perovskite TbScO3: theory against experiment

Volume: calculated: r2SCANh 12.25 Å³/atom; PBE 12.58 Å³/atom; optB86b-vdW 12.3 Å³/atom; PBE0 12.29 Å³/atom; r2SCAN 12.31 Å³/atom; MS2 12.23 Å³/atom; vdW-DF-cx 12.19 Å³/atom; rev-vdW-DF2 12.33 Å³/atom; revTPSS 12.35 Å³/atom; revPBE 12.83 Å³/atom; PBEsol 12.12 Å³/atom; LDA 11.78 Å³/atom; BLYP 12.94 Å³/atom; r2SCAN+rVV10 12.21 Å³/atom | measured: 12.39 Å³/atom (diffraction)
Lattice thermal conductivity at 300 K: calculated: r2SCAN 3.7 W/(m K) | measured: 2.9 W/(m K) (thermal conductivity, 350 K, 3-omega)
Electronic dielectric constant: calculated: r2SCAN shifted to the HSE06 gap 4.01; r2SCAN 4.39; HSE06 4.12 | measured: 4.2 (single crystal, oscillator fit of polarized infrared reflectivity)